Computed values

CaGa₂O₄ (No. 33) by PBE0 => clamped-ion dielectric permittivity ε(∞) 3.11
rock-salt MgS by PBE0 => clamped-ion dielectric permittivity ε(∞) 4.90; vs expt.: electronic permittivity 5.11 (rock-salt)
rhombohedral B₄C (No. 166) by r2SCAN+D3 => clamped-ion dielectric permittivity ε(∞) 7.84
LiH (Fm-3m), on the r2SCAN structure by PBEsol (remark: on the structure from r²SCAN) => clamped-ion dielectric permittivity ε(∞) 4.65; vs expt.: electronic permittivity 3.6 (NaCl type, infrared reflectivity oscillator fit)
spinel CdCr₂S₄ by PBE+D3 (remark: D3 may have made this false) => clamped-ion dielectric permittivity ε(∞) 10.3; vs expt.: electronic permittivity 7.84 (spinel, 300 K)
yttrium gallium garnet (Ga₅O₁₂Y₃) by RPBE => clamped-ion dielectric permittivity ε(∞) 4.18; vs expt.: electronic permittivity 3.72 (garnet)
barite-type ClKO₄ by HSEsol => clamped-ion dielectric permittivity ε(∞) 2.14
monoclinic Al₂Mo₃O₁₂ by LDA => clamped-ion dielectric permittivity ε(∞) 3.30
livingstonite (HgS₈Sb₄) by r2SCAN => clamped-ion dielectric permittivity ε(∞) 8.83; vs expt.: electronic permittivity 7 (livingstonite, 295 K)
alpha-CuN₃ by HSE06 => clamped-ion dielectric permittivity ε(∞) 3.03
B₃Ca₄O₁₀Pr (No. 8), based on the r²SCAN-rVV10 crystal structure by r2SCAN => clamped-ion dielectric permittivity ε(∞) 3.06
BaN₆ (No. 11) by HSE06+D3 => clamped-ion dielectric permittivity ε(∞) 2.90
cubic O₃Sc₂ (No. 206) by HSE06+D3 => clamped-ion dielectric permittivity ε(∞) 3.92; vs expt.: electronic permittivity 4 (square of refractive index)
AlO₃Pr (No. 167) by BLYP => clamped-ion dielectric permittivity ε(∞) 4.48
weissbergite (TlSbS2) (P-1), on the r2SCAN+rVV10 structure by PBEsol (remark: on the structure from r²SCAN+rVV10) => clamped-ion dielectric permittivity ε(∞) 10.8; vs expt.: electronic permittivity 10.732 (300 K, refractive index dispersion)
Pb4FeSb6S14 (P21/c), on the r2SCAN+rVV10 structure by PBEsol+U (remark: on the structure from r²SCAN+rVV10) => clamped-ion dielectric permittivity ε(∞) 12.8
monoclinic Nd₂O₇Ti₂ (No. 4) by r2SCAN0 => clamped-ion dielectric permittivity ε(∞) 4.47
zinc-blende CdTe (F-43m) by PBEsol => clamped-ion dielectric permittivity ε(∞) 9.06; vs expt.: electronic permittivity 7.21 (sphalerite)
double perovskite Ba₂GdNbO₆ (No. 87) by PBEsol => clamped-ion dielectric permittivity ε(∞) 5.07
rock-salt ClLi (No. 225) by r2SCAN => clamped-ion dielectric permittivity ε(∞) 2.82; vs expt.: electronic permittivity 2.75 (optical)
scheelite-type INaO₄ by PBE0 => clamped-ion dielectric permittivity ε(∞) 2.72
BaMnO₃ (No. 186), single point on the r2SCAN geometry by HSE06 (remark: on the structure from r²SCAN) => clamped-ion dielectric permittivity ε(∞) 4.54
AlSb by PBEsol => clamped-ion dielectric permittivity ε(∞) 11.9; vs expt.: electronic permittivity 10.24 (cubic)
cubic F₂Sr (No. 225) by PBE0 => clamped-ion dielectric permittivity ε(∞) 2.09; vs expt.: electronic permittivity 2.07 (on a single crystal)